First-principles data

Q: What does revPBE give for spinel CoGa₂O₄?
A: The largest single-site spin moment (m_max) is 2.574 μ_B.

Q: What does PBE+D3 give for Ga replacing Zn in wurtzite ZnTe (space group No. 186) (under +1% of biaxial strain in the (0001) plane, 25% Ga)?
A: The calculated largest eigenvalue gap in the neighborhood of the Fermi level is 0.423 eV and the calculated energy gap between occupied and unoccupied states is 0.000 eV.
When ZnTe (P63mc) is measured, the band gap is 2.3 eV (nanostructure, micro-photoluminescence of single nanowires at room temperature).

Task: estimate the GGA-PBEsol result for N replacing O (next to 2 Ge and 1 Si) in ordered Ge₀.₅Si₀.₅O₂ (space group No. 113) (6.25% N) (remark: doubtful).
Answer: largest single-site spin moment (m_max) 0.523 μ_B

Task: estimate the r2SCAN0 result for zinc blende AlP(110) (11.6 Å film).
Answer: CBM depth below vacuum 4.0 eV

Q: What does r²SCAN give for a neutral As-site vacancy in MnAs₂O₆ (space group No. 162) (27-atom cell)?
A: The cell spin magnetic moment is 10 μ_B and the largest single-site spin moment (m_max) is 3.142 μ_B.

Q: What does PBE0 give for ordered Mg₀.₅Cd₀.₅B₂H₈ (space group No. 35) (remark: doubtful: it includes the strain energy of another functional's geometry)?
A: The mixing enthalpy with respect to P42nm MgB₂H₈ and P42nm CdB₂H₈ is 0.363 meV/atom.

Q: What does PET-OMat-S+D3(BJ) (machine-learned potential) give for a neutral N-site vacancy (next to 4 In and 2 Y) in Y₃ScIn₂N₆ (space group No. 47) (24-atom cell, from the pure elements)?
A: The defect formation enthalpy ΔH_f is 1.4 eV.

Task: estimate the GGA-PBE result for a slab model of the (100) surface of InBi (about 10 Å thick, with As for the outermost Bi).
Answer: work function Φ 4.2 eV